Compound	Symmetry	Case	experimental value	Theory	Remark	Result
MgZn2O3	P63mc	-	-	SevenNet-l3i5 (machine-learned potential)	-	mean atomic volume 12.3 Å3/atom
ordered CuS₀.₅Se₀.₅	P3m1	biaxially strained by -3% in the (100) plane	-	GGA-PBEsol	-	mean atomic volume 17.2 Å3/atom
WP	P-6m2	-	WP (Pnma): volume = 14.39 Å³/atom (diffraction)	CHGNet 0.3.0 (machine-learned potential)	-	mean atomic volume 14.4 Å3/atom
cubic SrZrO3	Pm-3m	-	-	GLLB-SC	-	calculated Eg (direct) 6.623 eV
GaIn₃Te₂Se₂	-	2D sheet, -1% in-plane uniaxial strain perpendicular to the shortest lattice vector	-	DFT-LDA	doubtful	CBM depth below vacuum 4.53 eV
HfFe₂CaO₆	R32	at 3 GPa	-	GGA-PBEsol	-	mean atomic volume 10.0 Å3/atom
ordered Sc₀.₈Ga₀.₂N	I4/mmm	-	-	PET-OMAD-S (machine-learned potential)	-	Hill shear modulus 154.2 GPa; modulus of elasticity (Hill average) 366.0 GPa; elastic stiffness c11 404.1 GPa; elastic stiffness c12 60.67 GPa; elastic stiffness c13 111.4 GPa; elastic stiffness c33 376.3 GPa
wurtz-stannite CdAg₂GeS₄	-	-	CdAg2GeS4 (orthorhombic, Pna2_1, Pna21): band gap = 2.32 eV	PBE0	-	calculated Eg (direct) 2.507 eV